When the P_{B} defect in Mg3BN3 [P4/mmm, #123] (1 in 8) is calculated with hybrid DFT (HSE06) (remark: doubtful: a hybrid seldom loses a moment, so this one has probably kept a false state from its start), the theoretical width of the largest electronic gap close to E_F is 0.746 eV, the theoretical occupied-unoccupied gap is 0.000 eV, the total magnetic moment per cell is 0.004 μ_B and the largest atomic spin magnetic moment is 0.136 μ_B. We ran optB86b-vdW on InAl3Sb4 [I-42m] and found that its theoretical width of the largest electronic gap close to E_F is 0.952 eV and its theoretical occupied-unoccupied gap is 0.952 eV. We ran SG4 on the V_{As}^{0} defect (site 1 of 3) in ordered InAs0.875Sb0.125 [P-4m2, #115] (32-atom cell) and found that its theoretical width of the largest electronic gap close to E_F is 0.236 eV and its theoretical occupied-unoccupied gap is 0.000 eV. When SrCaTe4 [P4/nbm] is calculated with vdW-DF2, the theoretical width of the largest electronic gap close to E_F is 0.218 eV and the theoretical occupied-unoccupied gap is 0.218 eV. We ran DFT-PBEsol on the P_{Sn} defect in Sr2SnO4 [Cmce, #64] (1 in 4) and found that its theoretical width of the largest electronic gap close to E_F is 2.385 eV and its theoretical occupied-unoccupied gap is 0.000 eV. Experimentally, undoped Sr2SnO4 (Cmce) has an optical gap of 4.6 eV (roughly, at an unstated temperature, by optical absorption). When ordered GeS0.375Se0.625 [Pm, #6] is calculated with rVV10, the theoretical width of the largest electronic gap close to E_F is 0.937 eV and the theoretical occupied-unoccupied gap is 0.937 eV. We ran M06-SX on the Cd_{Ca} defect (11-fold site) in Ca3SiO [Imma, #74] (16.7% Cd) and found that its theoretical width of the largest electronic gap close to E_F is 0.484 eV and its theoretical occupied-unoccupied gap is 0.484 eV. When undoped Ca3SiO (Imma) is measured, the band gap is 0.87 eV (powder, diffuse reflectance). When ordered Sn0.0625Ge0.9375 [Amm2, #38] is calculated with hybrid DFT (HSE06), the theoretical width of the largest electronic gap close to E_F is 0.503 eV and the theoretical occupied-unoccupied gap is 0.503 eV. We ran DD-PBE0 on the Al_{Ga} defect (site 2 of 6) in Ga6As5Sb [Pm, #6] (1 in 24) and found that its theoretical width of the largest electronic gap close to E_F is 0.455 eV and its theoretical occupied-unoccupied gap is 0.455 eV. When γ-Si3N4 is calculated with DSH, the theoretical width of the largest electronic gap close to E_F is 5.465 eV and the theoretical occupied-unoccupied gap is 5.465 eV. In experiments on it, the band gap is 4.85 eV (powder, soft X-ray emission and absorption). We ran DFT (r2SCAN) on the Al_{Ga}^{0} defect (site 1 of 2) in ordered In0.375Ga0.25Al0.375N [Cmm2, #35] (32-atom cell) and found that its theoretical width of the largest electronic gap close to E_F is 1.567 eV and its theoretical occupied-unoccupied gap is 1.567 eV. We ran GW (G0W0 from HSE06) on the Ag_{Cu} defect in stannite Cu2CdSnS4 (1 in 8) (remark: doubtful) and found that its theoretical width of the largest electronic gap close to E_F is 0.732 eV. Measurements on undoped Cu2CdSnS4 (stannite, I-42m) find a band gap of 1.29 eV (direct). We ran DFT-PBEsol on the V_{Zn}^{0} defect in ordered Cd0.75Zn0.25Se [Amm2, #38] (32-atom cell) and found that its theoretical width of the largest electronic gap close to E_F is 0.754 eV and its theoretical occupied-unoccupied gap is 0.000 eV. We ran hybrid DFT (HSE06) on Pb8Se5Te3 [P2/m] and found that its theoretical width of the largest electronic gap close to E_F is 0.705 eV and its theoretical occupied-unoccupied gap is 0.705 eV. When the V_{Ga}^{0} defect in orthorhombic Ga2Se3 [Imm2, #44] (45-atom cell) is calculated with DFT (r2SCAN) (remark: doubtful: the moment doesn't fit the electron count, so bands are partly filled on this k-mesh), the theoretical width of the largest electronic gap close to E_F is 0.919 eV and the theoretical occupied-unoccupied gap is 0.000 eV. Experiment gives undoped Ga2Se3 (phase not stated) a band gap of 1.98 eV. When a neutral La interstitial in La2MoO6 [P21/c] (36-atom cell) is calculated with DFT-PBEsol (remark: doubtful: the cell isn't fully relaxed), the theoretical width of the largest electronic gap close to E_F is 2.207 eV and the theoretical occupied-unoccupied gap is 0.164 eV. In experiments on undoped La2MoO6 (I-42m), the band gap is 3.65 eV (powder, absorption edge from reflection spectrum).